DFT results

Ni₂MnSi [Fm3̄m], neutral antisite manganese on the silicon sublattice (Mn_Si), supercell of 32 atoms; GGA-PBEsol; density of states within about 0.4 eV of the Fermi level 0.728 states/eV per atom; spin polarisation near the Fermi level -30.80 %; net spin moment of the cell 34.27 μB; largest spin moment on one atom 3.462 μB
FeLiN (112̄0) [P6₃mc], t_film = 7.3 Å; GGA-PBEsol (remark: doubtful); work function 3.5 eV
ordered W₀.₅Mo₀.₅SSe [P6̄m2], neutral antisite molybdenum on the selenium sublattice (Mo_Se), supercell of 24 atoms; HSE06 hybrid DFT; calculated widest gap near the Fermi level 0.776 eV; calculated gap between filled and empty levels 0.776 eV; net spin moment of the cell 2 μB; largest spin moment on one atom 2.048 μB [observed: W0.5Mo0.5SSe (alloy, P63/mmc): optical gap 1.74 eV (nanostructure, UV-Vis absorbance)]
Si₅C₃, nanosheet; GGA-PBEsol; ionization potential 4.9 eV
TaWSe₃Te [P3m1], neutral tellurium self-interstitial (Teᵢ), supercell of 24 atoms; vdW-DF-cx; density of states within about 0.4 eV of the Fermi level 0.288 states/eV per atom
HfZrTi2O8 [Imm2], Nb substituting for Ti (site 1 of 2), 1 in 6; GGA-PBE; net spin moment of the cell 0.998 μB; largest spin moment on one atom 0.234 μB
tetragonal WSi₂ (101) [I4/mmm], t_film = 5.9 Å; GGA-PBE; density of states within about 0.2 eV of the Fermi level 0.639 states/eV per atom
ordered Sn₀.₅Ge₀.₅Se₂ [C2/m]; DFT-LDA; volume 23 Å³ per atom
SnTiSe₄ (110) [Imma], t_film = 7.8 Å; r2SCAN meta-GGA; electron affinity 5.5 eV
PbO-type FeTe, nanosheet, 1 layer thick; PBE+D3(BJ); work function 4.2 eV [observed: FeTe (P4/nmm): work function 4.43 eV (film, 10 layers, (001) face, UPS)]
SnBa [Cmcm]; PET-OMat-S (machine-learned potential); formation energy -0.7 eV per atom
HfZrO2STe [P21]; r2SCAN meta-GGA (remark: doubtful: it includes the strain energy of another functional's geometry); formation energy -2.5 eV per atom
Bi₂Mg₂Ca [P3̄m1], neutral antisite magnesium on the calcium sublattice (Mg_Ca), supercell of 30 atoms; HSE06@PBE; calculated widest gap near the Fermi level 0.804 eV; calculated gap between filled and empty levels 0.804 eV
PbSbO₂Br (100) [I4mm], t_film = 5.9 Å; GGA-PBE; calculated smallest direct gap 1.377 eV [observed: bulk PbSbO2Br (alloy, I4/mmm): band gap 2.67 eV (UV/Vis diffuse reflectance)]
BiPb, (001) slab, film thickness ~13 Å; GGA-PBEsol; density of states within about 0.2 eV of the Fermi level 0.602 states/eV per atom
CaI₂ [Pnnm]; DFT-LDA; volume 38 Å³ per atom